Task: estimate the r²SCAN+rVV10 result for Ti3V2As3 (space group P63/mcm).
Answer: volume per atom 15 Å3/atom

Q: What does r²SCAN+rVV10 give for Tl4MgTe3 (space group I4/mcm, #140)?
A: The volume per atom is 30 Å3/atom.

Task: estimate the r²SCAN result for AgAl2F7 (space group P-1, #2).
Answer: volume per atom 13 Å3/atom

Task: estimate the HSE06+D3 result for NaMo2O4F5 (space group C2, #5).
Answer: volume per atom 15 Å3/atom

Q: What does r²SCAN+rVV10 give for NaOH·H2O (space group P2_1/c, #14)?
A: The volume per atom is 8 Å3/atom.

Task: estimate the r²SCAN result for Na2GeO3 (space group Cmc21).
Answer: volume per atom 14 Å3/atom
As measured, it has a volume of 13.83 Å³/atom (diffraction).

Q: What does r²SCAN+rVV10 give for B3AsO6 (space group Cc, #9)?
A: The volume per atom is 12 Å3/atom.

Task: estimate the r²SCAN result for TmMg2 (space group Cmcm, #63).
Answer: volume per atom 25 Å3/atom

Task: estimate the HSEsol result for Rb2UBr6 (space group P2_1/c, #14).
Answer: volume per atom 38 Å3/atom

Q: What does r²SCANh give for TlCu18In8Ga9O36 (space group P-3m1, #164)?
A: The volume per atom is 12 Å3/atom.

Q: What does PBEsol give for Hf6Zr7AsN12 (space group P-6m2, #187)?
A: The volume per atom is 12 Å3/atom.

Task: estimate the r²SCAN+rVV10 result for K2NiTe2 (space group Immm).
Answer: volume per atom 31 Å3/atom